Ba₃MnGaO₆ in R3̄c
functional: PBE+U
largest local magnetic moment (spin contribution): 4.210 μ_B

Cu₂NiSe₃ in P6̄m2
functional: AM05
largest local magnetic moment (spin contribution): 0.001 μ_B

Co₄InGaO₇ in P6₃/mmc
functional: PBE+U
largest local magnetic moment (spin contribution): 2.690 μ_B

MgVPCl in P4/mmm, -2.25% biaxial strain in the (001) plane, other dimensions held
functional: LDA (VWN)
largest local magnetic moment (spin contribution): 2.362 μ_B

SrCrIn₄ in Cmcm
functional: DFT-PBE
largest local magnetic moment (spin contribution): 3.520 μ_B

MnFe₂Al in I4/mmm, at 6 gigapascals
functional: DFT-PBEsol
largest local magnetic moment (spin contribution): 2.097 μ_B

YBiCr₂O₆ in R3, using the BiSbCr₂O₆ cell parameters
functional: DFT-PBE
largest local magnetic moment (spin contribution): 2.470 μ_B

PrBi₂O₄I in P4/mmm, at 12 gigapascals
functional: PBE+U
largest local magnetic moment (spin contribution): 1.905 μ_B

LuCrO₃ (lutetium chromite) in Pnma
functional: DFT-PBEsol
remark: not the ground state
largest local magnetic moment (spin contribution): 2.312 μ_B
experiment: ordered moment 2.76 μB (for Cr, at 1.5 K, by neutron diffraction, on a powder)

AgFeO2 in Cmcm, +2% uniaxial strain along [100]
functional: HSE03
largest local magnetic moment (spin contribution): 4.055 μ_B

ZrVS₄ in P6̄m2
functional: DFT-r2SCAN
largest local magnetic moment (spin contribution): 1.154 μ_B

CdNiO2 in Pmmm
functional: DFT (LDA)
largest local magnetic moment (spin contribution): 1.320 μ_B